How well do first-principles methods describe Li2MnF5 (C2/c)?

Curie-Weiss temperature: calculated: r²SCAN+U -31 K | experiment: -66 K (powder, magnetic susceptibility)
Volume: calculated: r²SCAN+rVV10 10.27 Å³/atom; PBE+U 11.09 Å³/atom; r2SCAN meta-GGA 10.46 Å³/atom; r²SCAN+U 10.48 Å³/atom; DFT (PBE) 11.16 Å³/atom | experiment: 10.62 Å³/atom (diffraction)